## AlICl6 in P21
r²SCAN+D4 results
formation energy: -1.07 eV per atom

## Ru3ULa2 in P63/mmc
DFT (PBEsol) results
formation energy: -0.37 eV per atom

## AgCsTe in Pmma
r²SCAN+rVV10 results
magnetic moment: 0.00 μB per atom

## ZrHg3Se2Cl6 in P21/c
r²SCAN+rVV10 results
theoretical Kane energy of the transition across the least direct gap: 0.32 eV

## PdIBr in I41
r²SCAN+rVV10 results
hole mass in the heaviest direction: 5.98 mₑ
density-of-states mass of the holes: 5.97 mₑ
holes' distance to the next band at their edge: 0.66 eV
holes' least distance to the next band, among the states near their edge: 0.27 eV

## AuNa2 in P6/mmm
r2SCAN meta-GGA results
formation energy: -0.20 eV per atom

## Bi3Pt2 in P63/mmc
r²SCAN+rVV10, from the optical spectrum results
plasma energy of the free electrons: 5.59 eV

## indium fluoride in R-3c
r2SCAN meta-GGA results
volume: 14.8 Å³ per atom
observed: volume = 15.19 Å³/atom (diffraction)

## NiAs2 in C2/c
r²SCAN+rVV10 results
magnetic moment: 0.00 μB per atom

## CaIr2Ge2 in I4/mmm
r²SCAN+rVV10 results
width of the hyperbolic range of photon energy: 0.00 eV
chroma C*: 9
lightness L*: 72
redness a*: -3
yellowness b*: 8
least plasma energy over polarisations: 3.89 eV

## Ta2CAs in P63/mmc
DFT (PBEsol) results
phonon-limited resistivity at 300 K: 15.4 μΩ cm

## 1T-MnLi2O2
r2SCAN meta-GGA results
magnetic moment: 0.00 μB per atom